Computed values

- Ca3Pd9B2Ge (P-3): SOGGA density of states within about 0.4 eV of the Fermi level 0.337 states/eV per atom
- Au3Ag2In2 (P-1): r2SCAN volume 18.7 Å³/atom
- Mg3SSe2 (Cc), Te atom occupying a S lattice site (Te_S), 1 in 6: r2SCAN substitution energy 1.40 eV
- CrPt3 (P6_3/mmc): r2SCAN net moment 0.79 μB/atom; vs measured: Cr0.25Pt0.75 (Pm-3m): saturation moment per atom = 0.63 μB (spontaneous magnetization)
- FeIn2Se4(1 0 1) (I-42m), 15.4 Å film: MS-B86bl net moment 0.57 μB/atom
- Cr3GaC2 (P6_3/mmc), neutral C monovacancy (V_C), 48-atom cell, from the pure elements: PBEsol defect formation energy 0.18 eV
- ordered Hf0.5Ti0.5Ni(0 1 0) (P2_1/m), 4.0 Å film: PBEsol density of states within about 0.2 eV of the Fermi level 1.063 states/eV per atom
- CaCuO2 (Cmcm), Se atom occupying an O lattice site (Se_O) (3-fold site), 1 in 16: HSE12s (remark: doubtful: the cell isn't fully relaxed) density of states within about 0.4 eV of the Fermi level 0.014 states/eV per atom
- LiFeAl2O6(0 1 0) (C2/m), 12.6 Å film: PBEsol (remark: not the ground state) theoretical band gap 0.49 eV
- SrSb2(0 1 0) (P2_1/m), 13.0 Å film: WC theoretical band gap 0.00 eV
- Y4SnPTe2 (P2/m), Se atom occupying a Te lattice site (Se_Te) (site 1 of 2), 1 in 8: PBEsol density of states within about 0.4 eV of the Fermi level 0.310 states/eV per atom
- FrAgS(0 1 0) (Cmcm), 13.7 Å film: r2SCAN ionization energy 3.64 eV
- MgScPd4Sn2(11-20) (R-3m), 9.1 Å film: PBEsol surface energy 1.15 J/m2
- Sn3GeS4Se4 (P2/m): LDA theoretical widest gap near the Fermi level 0.424 eV, theoretical gap between filled and empty levels 0.424 eV
- B6C (R-3m), Ge substituting for B (next to 1 C), 1 in 48: SCAN+rVV10 (remark: doubtful: it includes the strain energy of another functional's geometry) substitution energy 2.81 eV
- Hf2Nb2CN3 (P2/m): PBEsol density of states within about 0.2 eV of the Fermi level 0.378 states/eV per atom, shear modulus (Hill average) 161.1 GPa, Young's modulus (Hill average) 408.6 GPa, Poisson's ratio (Hill average) 0.268, longitudinal speed of sound in a polycrystal 6.749 km/s, transverse speed of sound in a polycrystal 3.798 km/s